Simulation summary

* SnS in P3m1, +1.5% biaxial strain in the (0001) plane: HSE06 hybrid DFT theoretical E$_{gap}$ 0.7 eV; vs lab value: unstrained SnS (orthorhombic (GeS-type, Pnma)): band gap 1.16 eV (single crystal, 20 K, x-polarised optical absorption)
* Cs$_2$TaOBrF$_4$ in I4mm, no. 107: HSE06 hybrid DFT theoretical E$_{gap}$ 5.4 eV
* MgCdSSe in R3m: HSE06 hybrid DFT theoretical E$_{gap}$ 2.3 eV
* ZrRu$_4$Al$_3$ in P4/mmm, no. 123: HSE06 hybrid DFT theoretical E$_{gap}$ 0.0 eV
* K$_2$Sn$_2$TeSe$_5$ in P1, no. 1: HSE06 hybrid DFT theoretical E$_{gap}$ 1.9 eV
* K$_2$CaPbBr$_6$ in R3, no. 146: LC-ωPBE+SOC theoretical E$_{gap}$ 8.7 eV
* BaBi$_2$O$_4$ in C2/m, no. 12, at 3 GPa: r2SCAN+D3(BJ) theoretical E$_{gap}$ 2.9 eV
* Al$_3$BP$_3$Sb in Amm2, no. 38: r2SCAN meta-GGA theoretical E$_{gap}$ 1.0 eV
* Mg$_2$Cd$_2$STe$_3$ in Cm, no. 8: WC theoretical E$_{gap}$ 1.3 eV
* MgGeO$_3$ (magnesium metagermanate) in R32, no. 155: GW (G₀W₀@HSE06) theoretical E$_{gap}$ 6.2 eV; vs lab value: MgGeO3 (Pbca): optical gap 5.68 eV (polycrystal, 295 K, diffuse reflectance)
* Sn3SiS8 in P-4: GLLB-SC theoretical E$_{gap}$ 3.8 eV
* SrZrSi$_2$O$_7$ in C2, no. 5, +2% biaxial strain in the (001) plane: r2SCAN+D3(BJ) theoretical E$_{gap}$ 5.1 eV
* Ca$_2$IrInN in P4/mmm, no. 123: HISS theoretical E$_{gap}$ 0.0 eV
* WMoPd4 in P4/mmm: r2SCAN meta-GGA theoretical E$_{gap}$ 0.0 eV
* Ti$_3$Mo in Imma, no. 74: r2SCAN+D3(BJ)-ATM+SOC theoretical E$_{gap}$ 0.0 eV
* Se4O9 in R-3: DFT-LDA theoretical E$_{gap}$ 1.5 eV
* MgGa$_2$SiN$_4$ in I$\bar{4}$2m, no. 121, at 9 GPa: HSE06 hybrid DFT theoretical E$_{gap}$ 4.6 eV
* Mo6PtGa in Pm-3: r2SCAN+SOC theoretical E$_{gap}$ 0.0 eV
* Tl2Na2TiTe4 in C222, on the lattice of Cs2Na2TiTe4: HSE06 hybrid DFT theoretical E$_{gap}$ 2.0 eV
* Na3AuSe2 in R-3c, on the lattice of Na3AuS2: DD-r2SCANH theoretical E$_{gap}$ 3.9 eV
* AuF (gold monofluoride) in I4/mmm, no. 139: r2SCAN meta-GGA theoretical E$_{gap}$ 0.0 eV
* CsKRb$_3$F$_5$ in Cm, no. 8: r2SCAN50+SOC theoretical E$_{gap}$ 11.1 eV
* AcScTeO6 in P312, -1% uniaxial strain along [0001]: HSE06 hybrid DFT theoretical E$_{gap}$ 4.9 eV
* Ta$_{10}$MoW in C2/m, no. 12, +1.5% biaxial strain in the (001) plane: r2SCAN+D3(BJ)-ATM theoretical E$_{gap}$ 0.0 eV